{"formula": "rubidium magnesium indium telluride (RbMgInTe2)", "sg": "Cmme", "xc": "PET-MAD-S 1.6 (machine-learned potential)", "volume [Å³ per atom]": 42.1}
{"formula": "intermetallic Ti3Pt", "sg": "Pm-3m", "xc": "SevenNet-l3i5 (machine-learned potential)", "volume [Å³ per atom]": 16.4, "experiment": "Ti3Pt (Pm-3n): volume 15.91 Å³/atom (diffraction)"}
{"formula": "SrPb4Se4S", "sg": "Immm", "case": "-1% biaxial strain in the (100) plane", "xc": "DFT-PBEsol", "volume [Å³ per atom]": 27.8}
{"formula": "In2Ge2S7", "sg": "Fd-3m", "xc": "DFT (r2SCAN)", "volume [Å³ per atom]": 20.5}
{"formula": "SrCaNI", "sg": "R-3m", "xc": "r²SCAN+D3(BJ)", "volume [Å³ per atom]": 24.5}
{"formula": "Cs2SnIClBr2", "sg": "Pm", "xc": "DFT-PBEsol", "volume [Å³ per atom]": 44.7}
{"formula": "intermetallic Ni4AgAl5", "sg": "P4/mmm", "xc": "PET-OMat-S (machine-learned potential)", "volume [Å³ per atom]": 12.9}
{"formula": "tantalum molybdenum selenide (TaMo3Se8)", "sg": "P-6m2", "case": "+0.8% biaxial strain in the (0001) plane", "xc": "r²SCAN+D3(BJ)", "volume [Å³ per atom]": 21.1}
{"formula": "sodium lithium rhodium sulfide (NaLi2Rh3S6)", "sg": "R-3", "xc": "SevenNet-l3i5 (machine-learned potential)", "volume [Å³ per atom]": 16.8}
{"formula": "zircon-type scandium orthovanadate", "sg": "I4_1/amd", "xc": "MACE-MPA-0 (machine-learned potential)", "volume [Å³ per atom]": 12.3, "experiment": "volume 11.79 Å³/atom (296 K, diffraction)"}
{"formula": "NbWSe5", "sg": "P21/m", "xc": "rev-vdW-DF2", "volume [Å³ per atom]": 21.7}
{"formula": "intermetallic U2NiHgSn2", "sg": "P-6m2", "xc": "SOGGA11", "remark": "doubtful", "volume [Å³ per atom]": 21.3}
{"formula": "Sc6YInAl4N12", "sg": "Cm", "xc": "DFT (r2SCAN)", "volume [Å³ per atom]": 13.4}
{"formula": "intermetallic NbAlCo", "sg": "P6_3/mmc", "xc": "SevenNet-l3i5 (machine-learned potential)", "volume [Å³ per atom]": 14.6}
{"formula": "scheelite-type barium tungsten oxide", "xc": "DFT-PBEsol", "volume [Å³ per atom]": 16.6}
{"formula": "actinium cadmium bismuth oxide (AcCd2BiO6)", "sg": "R3", "case": "-1.2% biaxial strain in the (0001) plane", "xc": "hybrid DFT (HSE06)", "volume [Å³ per atom]": 15.1}
{"formula": "LiSrHfNbO6", "sg": "F-43m", "xc": "B1WC", "volume [Å³ per atom]": 12.8}
{"formula": "Mn2MoN", "sg": "R3m", "case": "-1% biaxial strain in the (11-20) plane", "xc": "CHGNet 0.3.0 (machine-learned potential)", "volume [Å³ per atom]": 11.1}
{"formula": "HgScAu", "sg": "P-62m", "xc": "DFT (r2SCAN)", "volume [Å³ per atom]": 20.1}
{"formula": "strontium nickel germanide (SrNiGe2)", "sg": "Cmcm", "case": "+1.2% biaxial strain in the (010) plane", "xc": "PET-OMat-S (machine-learned potential)", "volume [Å³ per atom]": 20.5}
{"formula": "intermetallic Ta5V2", "sg": "R-3m", "xc": "PET-OMat-S (machine-learned potential)", "volume [Å³ per atom]": 17.0}
{"formula": "calcium copper oxide (CaCu2O3)", "sg": "Pmmn", "case": "+1.5% uniaxial strain along [100]", "xc": "PET-OMAD-S (machine-learned potential)", "volume [Å³ per atom]": 12.1}
{"formula": "ordered In0.5Ga0.5P0.25As0.75", "sg": "Cc", "case": "P1 order with 58% unlike pairs", "xc": "hybrid DFT (HSE06)", "volume [Å³ per atom]": 24.9}
{"formula": "delafossite InAgO2", "xc": "hybrid DFT (HSE06)", "volume [Å³ per atom]": 14.9, "experiment": "volume 14.63 Å³/atom (diffraction)"}